DFT results

tetragonal CuRhSnS4 [P4122, no. 91]
functional: r²SCAN+rVV10
shear modulus: 48 GPa
Young's modulus: 124 GPa

hexagonal molybdenum mononitride [P63/mmc, no. 194]
functional: r²SCAN
shear modulus: 225 GPa
Young's modulus: 562 GPa
measured: MoN (P63mc): shear modulus = 190 GPa (ultrasonic sound velocities)

tetragonal Sc5Zn2Sb [I4/mcm, no. 140]
functional: r²SCAN+rVV10
shear modulus: 49 GPa
Young's modulus: 121 GPa

Mg2AgGa3 [Pmm2]
functional: r²SCAN
shear modulus: 19 GPa
Young's modulus: 52 GPa

tetragonal CrNiRh2 [P4/mmm, no. 123]
functional: r²SCAN
shear modulus: 124 GPa
Young's modulus: 310 GPa

monoclinic calcium tungsten oxide [C2/c, no. 15]
functional: r²SCAN
shear modulus: 48 GPa
Young's modulus: 123 GPa
measured: CaWO4 (I41/a): Young's modulus = 96 GPa; CaWO4 (scheelite, I41/a): shear modulus = 37.4 GPa (single crystal, 298 K, isotropic average)

rhombohedral Sr3Bi2Te2S4 [R-3m, no. 166]
functional: r²SCAN+rVV10
shear modulus: 23 GPa
Young's modulus: 58 GPa

orthorhombic Mn2VO5 [Pnma, no. 62]
functional: r²SCAN+U
shear modulus: 48 GPa
Young's modulus: 126 GPa

Zn2Fe3CrO8 [R-3m]
functional: r²SCAN+U
shear modulus: 76 GPa
Young's modulus: 200 GPa

triclinic Hg15Cd16WO16Se16 [P1, no. 1]
functional: r²SCAN
shear modulus: 13 GPa
Young's modulus: 36 GPa

AlSiCN [Pmn21]
functional: r²SCAN
shear modulus: 160 GPa
Young's modulus: 386 GPa

tetragonal Ti2ZnAl [P4/mmm, no. 123]
functional: r²SCAN
shear modulus: 73 GPa
Young's modulus: 182 GPa

Sc2S [P4/nmm]
functional: GGA-PBEsol
shear modulus: 46 GPa
Young's modulus: 115 GPa

monoclinic Cs2Sr3Cl8 [C2/m, no. 12]
functional: r²SCAN+rVV10
shear modulus: 3 GPa
Young's modulus: 9 GPa

LaPt3As [P4/nmm]
functional: r²SCAN+rVV10
shear modulus: 65 GPa
Young's modulus: 172 GPa

tetragonal CaTaPd6 [P4/mmm, no. 123]
functional: r²SCAN
shear modulus: 71 GPa
Young's modulus: 184 GPa

monoclinic C4H6O3 [P21/c, no. 14]
functional: r²SCAN+rVV10
shear modulus: 9 GPa
Young's modulus: 23 GPa

orthorhombic LaNi4Pt [Cmmm, no. 65]
functional: r²SCAN
shear modulus: 69 GPa
Young's modulus: 180 GPa

Fe7PdSe16 [R-3]
functional: r²SCAN
shear modulus: 90 GPa
Young's modulus: 212 GPa

hexagonal Zr6CoAs2 [P-62m, no. 189]
functional: r²SCAN
shear modulus: 72 GPa
Young's modulus: 183 GPa

orthorhombic Zr4GaC2 [Cmcm, no. 63]
functional: r²SCAN+rVV10
shear modulus: 105 GPa
Young's modulus: 259 GPa

monoclinic Na2Pb3Br8 [C2/m, no. 12]
functional: r²SCAN+rVV10
shear modulus: 6 GPa
Young's modulus: 16 GPa

PdRh2Se4 [C2/m]
functional: r²SCAN+rVV10
shear modulus: 32 GPa
Young's modulus: 85 GPa

monoclinic LiTmW2O8 [P2/c, no. 13], spin-paired calculation
functional: r²SCAN
shear modulus: 42.9 GPa
Young's modulus: 113 GPa